DFT results

1. Sn2TiTe2Se4 (C2/m), -1% biaxial strain in the (001) plane: r²SCAN+rVV10 volume 27.2 Å³ per atom
2. CaRu2BSi2 (P4/mmm): PET-OMAD-S (machine-learned potential) lowest optical phonon at the zone centre (negative if imaginary) 112.4 cm⁻¹
3. TaSn2PtSe8 (P3m1): revTPSS density of states within about 0.4 eV of the Fermi level 0.216 states/eV per atom
4. NaYSSe (R3m): MGGAC hole mass (harmonic mean over directions) 0.632 m_e, median energy of the optical transitions 6.981 eV
5. MnPtCoSn (F-43m): r2SCAN density of states within about 0.2 eV of the Fermi level 0.168 states/eV per atom, mean Fermi velocity 9.980 10⁵ m/s, spin polarisation near the Fermi level 75.90 %, largest spin moment on one atom 3.978 μB
6. Ta4C5 (I4/m): SevenNet-l3i5 (machine-learned potential) (remark: without LO-TO splitting) top optical phonon 689 cm⁻¹
7. NiAg2Cu2Ir2 (P1), P1 order with 46% unlike pairs: HSE12s density of states within about 0.4 eV of the Fermi level 0.427 states/eV per atom
8. HfTiNbN3 (P3m1): r2SCAN lattice constant a 3.114 Å, lattice constant c 7.604 Å, density 9.396 g/cm³, mean distance to the nearest neighbour 2.176 Å
9. Cs2PtF6 (P-3m1), +2.25% shear strain between [1-100] and [11-20]: GW (G₀W₀@PBE) theoretical band gap 6.43 eV
10. Ta2NbAsO10 (Cm): PBEsol (remark: doubtful) hole mass (harmonic mean over directions) 2.092 m_e
11. TiMn2Fe5 (I4/mmm), at 10 GPa: MACE-MPA-0 (machine-learned potential) volume 10.7 Å³ per atom
12. BaScRhO6 (P312): BEEF-vdW energy of formation -1.81 eV per atom
13. Cr5B3 (I4/mcm), +1.5% biaxial strain in the (001) plane: HSE06 density of states within about 0.4 eV of the Fermi level 0.523 states/eV per atom, energy relative to the unstrained cell 8.180 meV/atom, mean in-plane stress, positive in tension 9.650 GPa
14. zinc-blende aluminum arsenide (F-43m), -3% biaxial strain in the (001) plane, other dimensions held: GLLB-SC theoretical band gap 2.20 eV [observed: unstrained AlAs (F-43m): band gap 2.17 eV (300 K, indirect)]
15. Cu5GaAl4 (P4/mmm): PBEsol lowest optical phonon at the zone centre (negative if imaginary) 76.59 cm⁻¹
16. ordered Sn2PbS0.5Te2.5 (P3m1), +3% uniaxial strain along [11-20]: r2SCAN volume 32.7 Å³ per atom
17. CuFe2CoNi (P4mm): r2SCAN density of states within about 0.2 eV of the Fermi level 0.686 states/eV per atom, spin polarisation near the Fermi level -61.06 %, largest spin moment on one atom 2.913 μB
18. Rb2O (R-3m): HISS+SOC (remark: doubtful: it relaxed to a cell whose proportions differ from the given one's by over 8%) volume 30.4 Å³ per atom [observed: Rb2O (Fm-3m): volume 25.52 Å³/atom (diffraction)]
19. TiRuSi (Pnma): CHGNet 0.3.0 (machine-learned potential) volume 14.6 Å³ per atom [observed: TiRuSi (Ima2): volume 14.16 Å³/atom (diffraction)]
20. In2CoNi9 (P4/mmm): r2SCAN net moment 0.53 μB per atom
21. GaAl5P6 (P31m): HSE06@PBE theoretical smallest direct gap 2.932 eV
22. HfZr2Ru4Ge2Si2 (Immm): optB88-vdW (remark: doubtful: it includes the strain energy of another functional's geometry) energy of formation -0.62 eV per atom
23. FrCs3H4O4 (P1), P1 order with 50% unlike pairs: HSE06 volume 19.8 Å³ per atom
24. PbSr2RhO5 (Immm): LDA volume 14.1 Å³ per atom